Calculations on Pt6InSi (space group P4/mmm) with SevenNet-0 (machine-learned potential) yield an atomic volume of 15.7 Å³ per atom.
With GGA-PBEsol, we obtain for Sn2Al2Se3S (space group No. 42) an atomic volume of 24.8 Å³ per atom.
Calculations on chalcopyrite lithium indium disulfide with PET-OMat-S+D3(BJ) (machine-learned potential) yield an atomic volume of 22.1 Å³ per atom. Experiment gives LiInS2 (Pna21) a volume of 22.43 Å³/atom (diffraction).
With HSE, we obtain for AlInB2Sb2P2 (space group No. 25) an atomic volume of 19.7 Å³ per atom.